According to r2SCAN, molybdenum (Mo) has a volume per atom of 15.7 Å^3/atom. Experiment gives it a volume of 15.59 Å³/atom (diffraction). According to PBE, Ta3Sb [Pm-3n] has a length of lattice vector a of 5.299 Å, a density of 14.84 g/cm^3 and a mean nearest-neighbor separation of 2.728 Å. In the lab, it shows a = 5.259 Å (A15). At the HSE06 level, zirconium disulphide (ZrS$_2$) [I4$_1$/amd] shows a computed minimum direct band gap of 1.609 eV. According to PBE, Rb$_2$MnSe$_2$ [Ibam] (under biaxial strain of +2.4% in the (100) plane) has a length of lattice vector a of 7.221 Å, a cell length b of 14.23 Å, a unit cell dimension c of 6.858 Å, a density of 3.618 g/cm^3, a mean nearest-neighbor separation of 2.989 Å and a smallest first-neighbour distance of manganese of 2.587 Å. When Rb2MnSe2 (Ibam) is measured, a = 7.352, b = 13.711, c = 6.574 Å (diffraction, on the paper's own axes). At the PBEsol level, carborundum (SiC) [P6$_3$/mmc] shows a volume per atom of 8.3 Å^3/atom. As measured, SiC (R3m) has a volume of 10.35 Å³/atom (diffraction). At the r2SCAN level, Zn$_3$PSb [Pmm2] shows a density of states N(E) averaged over approximately E$_F$ ± 0.2 eV of 0.147 states/eV per atom. According to GFN1-xTB (tight binding), Sn4Ge3Si5 [Cm] (remark: without LO-TO splitting) has a highest phonon wavenumber at q = 0 (without LO–TO splitting) of 505 1/cm. At the PBE+U level, SrMn$_4$AlO$_7$ [Cmc2$_1$] shows a volume per atom of 13.4 Å^3/atom. At the revTPSS level, Mn4HgPb [P-6m2] (+2.4% biaxial strain in the (10-10) plane, other dimensions held) shows a density of states N(E) averaged over approximately E$_F$ ± 0.2 eV of 0.845 states/eV per atom, a degree of spin polarisation around E$_F$ of 9.99 % and a highest spin magnetic moment among all atomic sites of 3.713 Bohr magnetons. According to PBEsol, Sn$_4$SSe$_3$ [P4/mmm] has a ΔE$_f$ of -0.44 eV atom⁻¹. According to PET-MAD-S 1.6 (machine-learned potential), AlB$_4$P$_5$ [R3m] has a bulk modulus B$_0$ of 141 GPa. According to r2SCAN, Sn2PbZrO6 [Fm-3m] has a volume per atom of 14.6 Å^3/atom.